Calculated properties

With SevenNet-l3i5 (machine-learned potential), we obtain for CsTlK2I4 (P2/m) an atomic volume of 49 Å³/atom. Calculations on V3S2Se4 (P-3m1) with r2SCAN+D3(BJ) yield a density ρ of 5.069 g/cm³, an average nearest-neighbour interatomic distance of 2.427 Å, an a-axis lattice constant of 3.350 Å, a c of 17.96 Å and an average of the 6 shortest interatomic distances from the V site of 2.444 Å. With PET-OMAD-S (machine-learned potential), we obtain for KGaSe2 (C2/c) a G_Hill of 7.69 GPa, a Hill-averaged Young's modulus of 19.81 GPa, an isotropic Poisson ratio (VRH) of 0.288, a longitudinal sound velocity vl (polycrystalline) of 2.603 km/s, a polycrystalline transverse sound velocity of 1.420 km/s and a Debye temperature from elastic constants of 153.4 K. Calculations on AgZn2InO4 (I-42m) (-1% uniaxial strain along [110]) with PET-MAD-S 1.6 (machine-learned potential) (remark: without LO-TO splitting) yield a highest phonon wavenumber at q = 0 (without LO–TO splitting) of 581 1/cm. With GGA-PBEsol, we obtain for SrCu2O2 (I4_1/amd) (remark: without LO-TO splitting) a highest phonon wavenumber at q = 0 (without LO–TO splitting) of 612 1/cm. With PBEsol+U, we obtain for SrNiF6 (R-3) (on the lattice of CaNiF6) a lowest optical phonon frequency at Γ (imaginary shown as negative) of 105.0 1/cm, a mean clamped-ion dielectric constant of 2.942 and a directionally averaged long-wavelength refractive index of 1.715. Calculations on lutetium trifluoride (LuF3) (Pm-3m) (started as Pm-3m) with r²SCAN yield an a-axis lattice constant of 4.265 Å, a density ρ of 4.964 g/cm³, an average nearest-neighbour interatomic distance of 2.133 Å and a minimum distance from Lu to any other atom of 2.133 Å. In the lab, LuF3 (Pnma) shows a density of 8.44 g/cm³. With GGA-PBEsol, we obtain for BaCuZnIn (R3m) an elastic stiffness coefficient c13 of 21.02 GPa, an elastic stiffness coefficient c33 of 58.15 GPa, an elastic stiffness coefficient c44 of 12.41 GPa, an isotropic Poisson ratio (VRH) of 0.320, a longitudinal sound velocity vl (polycrystalline) of 3.329 km/s and a polycrystalline transverse sound velocity of 1.712 km/s. Calculations on LuCoH6 (R-3m) (+2.25% biaxial strain in the (0001) plane) with r²SCAN yield an ε(0) of 70. Calculations on TiCrRu5Ir (Amm2) (at 12 GPa) with r²SCAN yield an atomic volume of 13 Å³/atom. Calculations on Ba2HFI2 (P-4m2) (+1.6% uniaxial strain along [110], other dimensions held) with r²SCAN yield an ε(0) of 10. With rVV10, we obtain for CaMgIn2I6 (Pm) an orientationally averaged effective hole mass (harmonic average) of 0.541 m_e, a G_Hill of 6.04 GPa, a Hill-averaged Young's modulus of 16.24 GPa and an isotropic Poisson ratio (VRH) of 0.345. Calculations on RbNaZn2P2 (P4mm) with HSE yield a lowest optical phonon frequency at Γ (imaginary shown as negative) of 75.65 1/cm. Calculations on chalcopyrite copper aluminum sulfide with TM yield an atomic volume of 18 Å³/atom. Experiment gives CuAlS2 (I-42d) a volume of 18.38 Å³/atom (diffraction). With GGA-PBEsol, we obtain for Heusler YCu2In an atomic volume of 17 Å³/atom. When it is measured, the volume is 17.98 Å³/atom (diffraction). Calculations on In2Ga3P3As2 (R3m) (+1% biaxial strain in the (11-20) plane) with MACE-MPA-0+D3(BJ) (machine-learned potential) yield a total energy per atom referenced to zero strain of 1.958 meV atom⁻¹ and an average in-plane normal stress (+ tensile, − compressive) of 1.321 GPa.